DFT results

## VS2 in P-3m1
DFT (LDA) results
remark: without LO-TO splitting
highest-frequency Γ mode without LO–TO splitting: 446 cm⁻¹
measured: highest zone-centre phonon = 390 cm⁻¹ (powder, 5 K, far-infrared absorption in a CsI pellet)

## tiemannite (HgSe), (111) biaxial strain, ε = -1.2%
MACE-MPA-0 (machine-learned potential) results
remark: without LO-TO splitting
highest-frequency Γ mode without LO–TO splitting: 108 cm⁻¹
measured: unstrained HgSe (F-43m): highest zone-centre phonon = 133 cm⁻¹ (90 K, Raman scattering)